{"compound": "In2ScN3", "space_group": "P-3m1", "system": "(0001)-plane biaxial strain: -1.5%", "method": "DFT (PBEsol)", "volume [Å³ per atom]": 11.8}
{"compound": "Co3SiAl2", "space_group": "P4/mmm", "method": "HSE12", "remark": "doubtful", "volume [Å³ per atom]": 11.1}
{"compound": "Al4Ni3Pt", "space_group": "Im-3m", "method": "PET-OMat-S (machine-learned potential)", "volume [Å³ per atom]": 12.8}
{"compound": "Ni2Nb3", "space_group": "I4/mmm", "method": "PET-OMat-S (machine-learned potential)", "volume [Å³ per atom]": 15.2}
{"compound": "ThSi2-type yttrium disilicide", "space_group": "I41/amd", "system": "(110)-plane biaxial strain: -1.5%", "method": "DFT (r2SCAN)", "volume [Å³ per atom]": 18.8, "lab value": "unstrained YSi2 (P6/mmm): volume 17.53 Å³/atom (diffraction)"}
{"compound": "Li2SnPbBr6", "space_group": "Pm", "method": "rev-vdW-DF2", "volume [Å³ per atom]": 31.3}
{"compound": "NbTa2Mo3C6", "space_group": "P-3m1", "method": "rSCAN", "volume [Å³ per atom]": 10.7}
{"compound": "L12 Ir3Ti", "space_group": "Pm-3m", "system": "(001)-plane biaxial strain: +2%", "method": "SevenNet-0 (machine-learned potential)", "volume [Å³ per atom]": 14.7, "lab value": "unstrained Ir3Ti (Pm-3m): volume 14.36 Å³/atom (diffraction)"}
{"compound": "InPd5", "space_group": "P4/mmm", "method": "PET-OMAD-S (machine-learned potential)", "volume [Å³ per atom]": 15.4}
{"compound": "In5Al7Ru4", "space_group": "Cm", "method": "DFT (r2SCAN)", "volume [Å³ per atom]": 19.1}
{"compound": "NiSc2As", "space_group": "Amm2", "system": "(001)-plane biaxial strain: -3%", "method": "DFT (LDA)", "volume [Å³ per atom]": 16.0}
{"compound": "LiScAlBiO6", "space_group": "R3", "method": "BEEF-vdW", "volume [Å³ per atom]": 11.4}
{"compound": "AgCuMg2Ba2", "space_group": "Imma", "method": "PET-MAD-S 1.6 (machine-learned potential)", "volume [Å³ per atom]": 30.3}
{"compound": "Au2LaSrP2", "space_group": "P-3m1", "system": "uniaxial strain ε = -2.4% along [11-20]", "method": "DFT (PBEsol)", "volume [Å³ per atom]": 21.9}
{"compound": "AuPt5", "space_group": "P4/mmm", "method": "HSE12", "volume [Å³ per atom]": 15.5}
{"compound": "stannous oxide (SnO)", "space_group": "Fm-3m", "method": "vdW-DF-cx", "volume [Å³ per atom]": 16.2, "lab value": "SnO (P4/nmm): volume 17.46 Å³/atom (diffraction)"}
{"compound": "Ga2AlCo2", "space_group": "P-3m1", "method": "DFT (r2SCAN)", "volume [Å³ per atom]": 13.3}
{"compound": "InGaAl2N4", "space_group": "P-42m", "system": "+0.8% biaxial strain in the (110) plane", "method": "DFT (r2SCAN)", "volume [Å³ per atom]": 12.0}
{"compound": "AlGa3PAs3", "space_group": "P3m1", "system": "(0001)-plane biaxial strain: -1%", "method": "hybrid DFT (HSE06)", "volume [Å³ per atom]": 21.9}
{"compound": "Zn2Cd3S4Se", "space_group": "R3m", "system": "uniaxial strain ε = -1.5% along [11-20]", "method": "MACE-MPA-0 (machine-learned potential)", "volume [Å³ per atom]": 24.3}
{"compound": "Ti6Ga2As", "space_group": "P-62m", "method": "DFT (r2SCAN)", "volume [Å³ per atom]": 16.3}
{"compound": "TiCaF5", "space_group": "C2/c", "method": "DFT (PBEsol)", "volume [Å³ per atom]": 14.8, "lab value": "volume 14.94 Å³/atom (293 K, diffraction)"}
{"compound": "Ba3TiS4O", "space_group": "R3m", "method": "DFT (PBEsol)", "volume [Å³ per atom]": 28.3}
{"compound": "Ta4W", "space_group": "R-3m", "method": "EAM (force field)", "volume [Å³ per atom]": 17.5}
{"compound": "chalcopyrite copper gallium disulfide", "method": "MS-PBEl", "volume [Å³ per atom]": 18.9, "lab value": "volume 18.75 Å³/atom (diffraction)"}
{"compound": "WNb2Al", "space_group": "P4/mmm", "method": "DFT (r2SCAN)", "volume [Å³ per atom]": 16.9}
{"compound": "YSrSi2", "space_group": "Amm2", "method": "PET-OMAD-S (machine-learned potential)", "volume [Å³ per atom]": 23.6}
{"compound": "rock-salt GaN", "space_group": "Fm-3m", "method": "MS2", "volume [Å³ per atom]": 9.5, "lab value": "GaN (P63mc): volume 11.52 Å³/atom (diffraction)"}
{"compound": "Ag3AuLa2", "space_group": "Pmm2", "system": "under 4 GPa", "method": "hybrid DFT (HSE06)", "volume [Å³ per atom]": 23.5}
{"compound": "cubic Hf3N4", "space_group": "I-43d", "system": "+3% uniaxial strain along [110]", "method": "hybrid DFT (HSE06)", "volume [Å³ per atom]": 10.9, "lab value": "unstrained Hf3N4 (I-43d): volume 10.75 Å³/atom (diffraction)"}
{"compound": "Tl4HgCd3Cl4", "space_group": "I-42m", "system": "(001)-plane biaxial strain: +1.2%", "method": "DFT (PBEsol)", "volume [Å³ per atom]": 28.2}
{"compound": "SnPb2I6", "space_group": "C2/m", "method": "rVV10", "volume [Å³ per atom]": 42.6}